Computed values

We ran r²SCAN+D3 on 1T-PtS2 in No. 164 and found that its formation energy per atom is -0.45 eV/atom. Experiment gives PtS2 (P-3m1) a formation enthalpy of -108.8 kJ/mol.

We ran DFT-HSE06 on C15 TaV2 and found that its formation energy per atom is -0.15 eV/atom.

When K2Mn(SO4)2·2H2O in No. 2 is calculated with DFT-PBEsol, the lattice parameter a is 6.512 angstrom, the b lattice parameter is 7.390 angstrom, the c lattice constant is 10.684 angstrom, the unit cell angle ∠(b, c) is 72.41 degrees, the β is 74.12 degrees and the unit-cell parameter γ is 69.02 degrees.

We ran DFT-PBEsol on A15 AuTi3 and found that its average volume per atom is 16.0 Å^3/atom. Experiment gives it a volume of 16.54 Å³/atom (diffraction).